Computed values

With DFT-PBE, we obtain for tetragonal B₂Ir₃Pt₃Ti₂ (P4mm, tetragonal) (under 12 GPa pressure) a volume of 13.9 Å³/atom. With DFT-PBEsol, we obtain for orthorhombic Ba₃NbO₉SnZr (Amm2, orthorhombic) a computed band gap of 0.00 eV. With PBE+U, we obtain for trigonal Fe₂ILiO₆ (P3̄1m, trigonal) a volume of 11.1 Å³/atom. With PBE+U, we obtain for orthorhombic Cr₂O₅Si (Cmc2₁, orthorhombic) a lattice constant a of 14.20 Å, a lattice constant b of 5.313 Å and a lattice constant c of 5.241 Å. With DFT-r2SCAN, we obtain for hexagonal Al₂Co₃Ru₃ (P6̄m2, hexagonal) a computed band gap of 0.00 eV. With DFT-r2SCAN, we obtain for tetragonal gold (I4/mmm, tetragonal) a density of states within about 0.2 eV of the Fermi level of 0.269 states/eV per atom and a mean Fermi velocity of 14.56 10⁵ m/s. With MACE-MPA-0 (machine-learned potential), we obtain for tetragonal Fe₃Mn₅ (I4/mmm, tetragonal) (remark: without LO-TO splitting) a highest zone-center phonon frequency of 155 cm-1. Measurements on InN (P63mc) find a Debye temperature of 674 K (300 K). Calculations on rock-salt InN (Fm-3m) with GFN1-xTB (tight binding) yield an elastic Debye temperature of 426.1 K. Calculations on monoclinic palladium(II) bromide (C2/c, monoclinic) (sheared by +1.2% between the [001] and [010] axes) with DFT (LDA) yield an energy relative to the unstrained cell of 0.074 meV/atom and a shear stress of 0.084 GPa. Calculations on V5Ga2Sn (Fmmm) with DFT-PBE yield a largest spin moment on one atom of 0.000 μB. Calculations on orthorhombic CoEu₂Fe₂Ge₅ (Ibam, orthorhombic) with PBE+U yield a largest spin moment on one atom of 6.690 μB. Calculations on monoclinic S₄Se₄Sn₂WZr (C2/m, monoclinic) (+0.75% equibiaxial strain in (100)) with revPBE yield a volume of 27.6 Å³/atom. Measurements on ZnTe (P63mc) find a volume of 27.59 Å³/atom (diffraction). With PBE+D3(BJ), we obtain for wurtzite ZnTe (P63mc) a volume of 28.5 Å³/atom. Calculations on tetragonal K₂O₆SbTa (P4/mmm, tetragonal) with DFT-PBE (remark: without LO-TO splitting) yield a highest zone-center phonon frequency of 769 cm-1. With DFT-PBEsol, we obtain for a two-dimensional (2D) nanosheet of gallium(II) sulfide an ionization energy of 6.31 eV. With PET-MAD-S 1.6 (machine-learned potential), we obtain for Pt4GeSi3 (Pm) a formation energy of -0.63 eV/atom. Calculations on monoclinic BiMnTe₃ (C2/m, monoclinic) with DFT-PBE yield a largest spin moment on one atom of 3.047 μB. With DFT-r2SCAN, we obtain for monoclinic CdMg₅Te₆ (C2, monoclinic) (uniaxially strained by +1% along [010]) a mean electron effective mass of 0.36 m_e. Experiment gives WS2 (single layer, P63/mmc) a hole mass of 0.39 m_e (monolayer, film, 300 K, parabolic fit of ARPES bands). Calculations on hexagonal tungsten disulfide (P6₃/mmc, hexagonal) (uniaxially strained by +1.5% along [11̄00]) with PBE+D3(BJ) yield a hole mass (harmonic mean over directions) of 0.611 m_e, an energy relative to the unstrained cell of 2.817 meV/atom and a uniaxial stress, positive in tension of 3.497 GPa. Calculations on tetragonal HfRu₄Si₄Ta (P4/mmm, tetragonal) with WC yield a volume of 15.0 Å³/atom. In the lab, Y2O3 (Ia-3) shows a volume of 14.91 Å³/atom (diffraction). Calculations on tetragonal yttrium oxide (P4̄m2, tetragonal) with DFT-PBEsol yield a volume of 15.3 Å³/atom. With DFT-PBE, we obtain for rhombohedral AlGaO₃ (R3m, rhombohedral) (+0.8% equibiaxial strain in (112̄0)) a volume of 10.0 Å³/atom. Calculations on orthorhombic TaW₂ (Fmmm, orthorhombic) (-0.75% equibiaxial strain in (001)) with EAM (force field) yield a lowest optical phonon at the zone centre (negative if imaginary) of 86.75 cm⁻¹. In the lab, unstrained La2O3 (P-3m1) shows an electronic permittivity of 4 (from refractive index squared) and a refractive index of 1.89 (at 2000 nm). With DFT-PBE, we obtain for A-lanthanum oxide (uniaxially strained by +2% along [0001]) a lowest optical phonon at the zone centre (negative if imaginary) of 94.74 cm⁻¹, a mean electronic relative permittivity of 4.729, a long-wavelength refractive index (mean over directions) of 2.175 and a birefringence (extraordinary less ordinary index) of -0.041.